Calculated properties

formula, symmetry, theory, remark, highest optical phonon frequency at Γ [cm-1], experiment
PbMgF6, R-3, r2SCAN, without LO-TO splitting, 565, -
CoPt3, Pm-3m, r2SCAN, without LO-TO splitting, 198, -
ErPtSb, F-43m, r2SCAN, without LO-TO splitting, 150, -
Ti4GaC3 MAX phase, -, r2SCAN, without LO-TO splitting, 700, -
DyP5, P21/m, r2SCAN, without LO-TO splitting, 507, -
Ba2SrCaO4, P2/m, r2SCAN, without LO-TO splitting, 437, -
ZnTiN2, I-42d, r2SCAN, without LO-TO splitting, 771, -
Ag3Sb4F24, I-43d, r2SCAN, has imaginary modes; without LO-TO splitting, 654, -
La2PN4, Pnma, r2SCAN, has imaginary modes; without LO-TO splitting, 935, -
Mn3SiS2F6, C2, r2SCAN+U, without LO-TO splitting, 735, -
NaV2O5, Pmn21, r2SCAN+U, has imaginary modes; without LO-TO splitting, 1009, NaV2O5 (Pmmn): highest zone-centre phonon 969 cm⁻¹ (Raman scattering)
Rb2KNi2F7, I4/mmm, r2SCAN+U, without LO-TO splitting, 471, -
FeScTeO6, P42nm, r2SCAN+U, without LO-TO splitting, 782, -
Mn2GeO4, Pbam, r2SCAN+U, without LO-TO splitting, 673, -
IrF5 (iridium pentafluoride), C2/c, r2SCAN+rVV10, without LO-TO splitting, 702, -
C9H14AgN5S3, P63/m, r2SCAN+rVV10, without LO-TO splitting, 3290, -
HfV2O6, C2/m, r2SCAN+U, without LO-TO splitting, 971, -
Ag3Sn2Ge3P6, I-43m, r2SCAN, without LO-TO splitting, 374, -
BaSm2PtO5, P4/mbm, r2SCAN, without LO-TO splitting, 728, -
Ba2TbSbO6, Fm-3m, r2SCAN, has imaginary modes; without LO-TO splitting, 764, -
NaLiPb2Br6, R3, r2SCAN+rVV10, without LO-TO splitting, 212, -
anti-Ruddlesden-Popper Ca4Sb2O, I4/mmm, r2SCAN+rVV10, without LO-TO splitting, 354, -
Cu2NiMn3O8, R-3m, r2SCAN+U, without LO-TO splitting, 624, -
Zr4Pd2N, Fd-3m, r2SCAN, without LO-TO splitting, 466, -